Simulation summary

According to OFR2, Ba4SbAs (P4/mmm) (on the lattice of Sr4SbAs) has a calculated band gap of 0.00 eV. At the MS-PBEl level, GaAl4PSb4 (R3m) shows a calculated band gap of 0.50 eV. According to DD-RSH-CAM, Zn2GeO4 (Pbam) (in the Zn2SiO4 lattice) has a calculated band gap of 5.63 eV. Experiment gives unstrained Zn2GeO4 (R-3) a band gap of 4.4 eV (powder, diffuse reflectance). At the HSE level, Ca6SeSTe4 (C2/m) shows a calculated band gap of 2.27 eV. According to HSE, CaRu3SnGe (P-6m2) has a calculated band gap of 0.00 eV. At the AM05+U level, Ba2YZrO6 (C2/m) shows a calculated band gap of 0.00 eV. At the DFT-LDA level, Ca2AlSn3Ge4 (Cm) shows a calculated band gap of 0.00 eV. According to HSE12s, ordered Zr0.5Ti0.5S2 (P2/m) has a calculated band gap of 1.05 eV.